Computed values

formula	space group	measured	theory	remark	highest zone-center phonon [cm⁻¹]
monoclinic MoF5	C2/m, No. 12	highest zone-centre phonon 762 cm⁻¹ (powder, 298 K, infrared spectroscopy)	r2SCAN+U+rVV10	without LO-TO splitting	757